First-principles data

PtNi3GeSi (P3m1, No. 156) by DFT-PBE (remark: doubtful: it includes the strain energy of another functional's geometry) → heat of formation -0.36 eV per atom
Ga2Al2GeO8 (Cm, No. 8), uniaxial strain ε = -1% along [001] by SevenNet-l3i5 (machine-learned potential) → elastic strain energy 0.749 meV per atom, uniaxial stress (tension positive) -2.274 GPa
MgCd2O3 (P-3m1, No. 164), under biaxial strain of +1% in the (0001) plane by DFT-PBEsol → mean atomic volume 11.9 Å³/atom
TlGa2P3 (I-4m2) by DFT (LDA) → hole effective mass m_h* harmonically averaged over directions 0.098 mₑ, arithmetic mean of the Voigt and Reuss shear moduli 43.51 GPa, Young's modulus (Voigt–Reuss–Hill average) 110.1 GPa, elastic modulus C11 144.9 GPa, elastic modulus C12 30.66 GPa
Ga (Cmce, No. 64), uniaxial strain ε = -2% along [010] by DFT-PBEsol → near-Fermi-level density of states (DOS, window half-width ≈ 0.2 eV) 0.237 states/eV per atom, average electron speed at the Fermi level 7.825 10⁵ m/s, elastic strain energy 2.618 meV per atom, uniaxial stress (tension positive) -1.861 GPa
Hf2Zr3SiCN3 (Imm2, No. 44) by DFT-PBEsol → near-Fermi-level density of states (DOS, window half-width ≈ 0.2 eV) 0.311 states/eV per atom
MoSi2-type HfPd2, under biaxial strain of +0.8% in the (001) plane by DFT-PBE → lowest Γ-point phonon frequency excluding acoustic modes (imaginary reported as negative) 125.6 cm⁻¹
V2O5 (I4/mmm, No. 139) by DFT-PBE (remark: doubtful: it includes the strain energy of another functional's geometry) → heat of formation -2.13 eV per atom; vs measured: V2O5 (Pmmn): formation enthalpy -1551 kJ/mol (powder, 298 K, standard enthalpy quoted from the CRC Handbook)
Pt by PET-OMAD-S (machine-learned potential) → arithmetic mean of the Voigt and Reuss shear moduli 39.66 GPa, Young's modulus (Voigt–Reuss–Hill average) 113.3 GPa, elastic modulus C11 296.9 GPa, elastic modulus C12 246.9 GPa, elastic modulus C44 54.09 GPa; vs measured: shear modulus 63 GPa, Young's modulus 168 GPa (293 K), C11 347 GPa (cubic, single crystal, 298 K), C12 250.7 GPa (fcc, 298 K), C44 76.5 GPa (fcc)
Lu2ZnS4 (Fd-3m, No. 227) by DFT-PBEsol → hole effective mass m_h* harmonically averaged over directions 0.420 mₑ, arithmetic mean of the Voigt and Reuss shear moduli 32.68 GPa, Young's modulus (Voigt–Reuss–Hill average) 86.03 GPa, elastic modulus C11 112.0 GPa, elastic modulus C12 60.95 GPa, elastic modulus C44 38.58 GPa
AlNbO4 (Pbcn, No. 60) by DFT (r2SCAN) (remark: doubtful) → electron band mass 1.05 mₑ
Ge3Si (P3m1, No. 156), +1.5% biaxial strain in (0001), no Poisson relaxation by DFT (LDA) (remark: doubtful: the gap is so narrow that the bands may be crossed or inverted) → calculated band gap 0.12 eV